Calculated properties

r2SCAN+D3(BJ) run on Ti2ZrS2Se4 (space group No. 156) finished: mean atomic volume = 22.9 Å3/atom
DFT (PBEsol) run on Cu2ZnSnS4 (space group No. 26) finished: ΔE_f = -0.45 eV/atom; vs experiment: Cu2ZnSnS4 (I-4): formation enthalpy -468 kJ/mol, or -0.606 eV per atom (at 298 K, by reaction calorimetry from simple sulphides)
DFT (r2SCAN) run on LaTiO3 (space group No. 156) finished: ΔE_f = -3.19 eV/atom
LDA (VWN) run on NiW (space group Pm-3m), on the lattice of NiMn finished: magnetization M = 0.00 μB per atom
PET-OMat-S (machine-learned potential) run on RuPt4NiSi4 (space group No. 38) (remark: without LO-TO splitting) finished: maximum zone-center phonon frequency (no LO-TO splitting) = 383 cm⁻¹
DFT (r2SCAN) run on HfWTi2Si4 (space group Pmm2) finished: DOS near E_F (about ±0.2 eV) = 0.436 states/eV per atom, Hill shear modulus = 74.35 GPa, polycrystalline Young's modulus (Hill) = 192.2 GPa, VRH Poisson's ratio = 0.293, isotropic aggregate V_P = 5.754 km s⁻¹, S-wave velocity of the polycrystalline material = 3.114 km s⁻¹
DFT (r2SCAN) run on Ti4CoAg (space group No. 123) finished: magnetization M = 0.08 μB per atom
PET-MAD-S 1.6 (machine-learned potential) run on SrCu2GeSb2 (space group No. 164) finished: ΔE_f = -0.21 eV/atom
DFT (r2SCAN) run on SnGe2STe2 (space group No. 164) finished: ΔE_f = -0.08 eV/atom
hybrid DFT (HSE06) run on Cs2Na2NiPdSe4 (space group No. 25) finished: calculated band gap E_g = 1.43 eV
DFT (LDA) run on Pd5Co2Sn (space group No. 139) finished: DOS near E_F (about ±0.2 eV) = 1.012 states/eV per atom, spin polarization P close to the Fermi level = -70.69 %, largest local magnetic moment (spin contribution) = 1.890 μ_B
DFT (r2SCAN) run on Ga4B3As7 (space group No. 146) finished: conduction-band effective mass = 0.31 m0